[DFT-r2SCAN] zinc-blende MgTe: mean atomic volume = 33.7 Å³ per atom; vs experiment: MgTe (P63mc): volume 33.00 Å³/atom (diffraction)
[DFT-r2SCAN] Sc₅Ni (C2/m), pressure: 8 GPa: mean atomic volume = 19.6 Å³ per atom
[MS0] Y₂Ga₂Ge₂N (I4/mmm) (remark: doubtful: it includes the strain energy of another functional's geometry): E_f = -0.53 eV per atom
[AM05] inverse perovskite La₃InN: min. optical phonon freq. at Γ (imag. as negative) = 82.13 cm^-1
[DFT-HSE06] Fe₅Co₂Pt (R3m): magnetic moment per atom = 2.48 μB/atom
[r2SCAN+D3(BJ)-ATM] Ca₆SO₂Br₆ (P3̄1m) (remark: without LO-TO splitting): ω_max(Γ) = 340 cm^-1
[B1WC] MgV₂O₅ (Cmcm), pressure: 12 GPa: maximum local spin moment = 1.000 μ_B
[DFT-r2SCAN] AlSb (Cmcm) (remark: doubtful: it relaxed to a cell whose proportions differ from the given one's by over 8%): min. optical phonon freq. at Γ (imag. as negative) = 72.64 cm^-1